DFT results

We ran DFT-PBE on LaYSc2O6 [P3m1] and found that its mean atomic volume is 13.4 Å³/atom. We ran DFT-PBEsol on cubic ScNiBi [F-43m, no. 216] (cell parameters taken from ScNiSb) (remark: without LO-TO splitting) and found that its highest optical phonon frequency at Γ is 253 cm-1. When tetragonal MgScGaC2 [P-4m2, no. 115] is calculated with GW (G0W0@PBE), the calculated direct band gap is 0.895 eV. We ran DFT-PBE on tetragonal Ti2Mo2CN [I-4m2, no. 119] and found that its density of states within about 0.2 eV of the Fermi energy is 0.823 states/eV per atom. We ran DFT-PBE on Nb3AsP2 [Cm] (Cm order with 42% unlike pairs) and found that its density of states within about 0.4 eV of the Fermi energy is 0.280 states/eV per atom. When cubic ordered Si0.875Ge0.125 [P-43m, no. 215] is calculated with PET-MAD-S 1.6 (machine-learned potential), the mean atomic volume is 20.5 Å³/atom. As measured, In0.5Ga0.5N (alloy, wurtzite, P63mc) has a band gap of 1.75 eV (film, 295 K, optical absorption). When InGaN2 [Pmn21] (+2% uniaxial strain along [010]) is calculated with PW91, the calculated band gap is 0.25 eV. When trigonal InGaNSb [P3m1, no. 156] is calculated with DFT-PBE, the formation energy is 0.14 eV/atom. When unstrained MoAl3 (Cm) is measured, the volume is 15.11 Å³/atom (diffraction). When D022 MoAl3 (+0.8% uniaxial strain parallel to [110]) is calculated with DFT-PBEsol, the mean atomic volume is 14.9 Å³/atom. When rhombohedral AuIn2 [R3m, no. 160] (+1.5% uniaxial deformation along [0001], cell otherwise fixed) is calculated with DFT-PBE, the density of states within about 0.2 eV of the Fermi energy is 0.444 states/eV per atom, the Fermi velocity averaged over the Fermi surface is 10.44 10⁵ m/s, the strain energy Es is 1.295 meV/atom and the uniaxial stress (tension positive) is 1.023 GPa. We ran rev-vdW-DF2 on hexagonal ordered W0.25Mo0.75O2 [P-6m2, no. 187] (+1% uniaxial strain parallel to [1-100]) and found that its electron band mass is 0.65 m0. We ran PET-MAD-S 1.6 (machine-learned potential) on monoclinic ordered MgSe0.75Te0.25 [Cm, no. 8] ((001) biaxial strain, ε = +3%) and found that its mean atomic volume is 28.9 Å³/atom.